Calculated properties

Crystal  Symmetry  Case  measured  Theory  Calculated minimum direct band gap [eV]
yttrium tantalate  P-4m2, tetragonal  at 1.5 GPa  YTaO4 (C2/c) at ambient pressure: band gap 5.0 eV (transmittance)  WC  2.764
ScGe₂SbTe₅  P3m1, trigonal  (0001)-plane biaxial strain: +3%  -  HSE06  0.610